Simulation summary

W-Nb compound W5Nb3 (space group No. 155) by DFT-PBEsol -> bulk resistivity at room temperature 48.6 μΩ cm
titanium trialuminide (space group No. 139), at the lattice parameters of VAl3 by DFT-PBEsol -> bulk resistivity at room temperature 8.4 μΩ cm; vs measured: TiAl3 (I4/mmm): resistivity = 20 μΩ cm (film, approximate value)
TaMo (space group Pm-3m), on the lattice of WMo by DFT-r2SCAN -> bulk resistivity at room temperature 3.7 μΩ cm
silver subfluoride (Ag2F) by DFT-r2SCAN -> bulk resistivity at room temperature 15.2 μΩ cm; vs measured: resistivity = 90.9 μΩ cm (in the basal plane, 295 K, conductivity, along metallic layers)
WC-type niobium nitride, -2% strain applied along the [11-20] axis by DFT-PBEsol (remark: doubtful) -> bulk resistivity at room temperature 27.2 μΩ cm; vs measured: unstrained NbN (phase not stated): resistivity = 58 μΩ cm
Ir-Cu-Al compound IrCuAl2 (space group No. 123), at the lattice parameters of NiCuAl2 by DFT-PBEsol -> bulk resistivity at room temperature 7.9 μΩ cm
AlB2-type YB2 (space group P6/mmm), -3.6% biaxial strain in the (0001) plane, other dimensions held by DFT-r2SCAN -> bulk resistivity at room temperature 12.1 μΩ cm; vs measured: unstrained YB2 (P6/mmm): resistivity = 39 μΩ cm (300 K)
B2 YMg by DFT-PBEsol -> bulk resistivity at room temperature 47.3 μΩ cm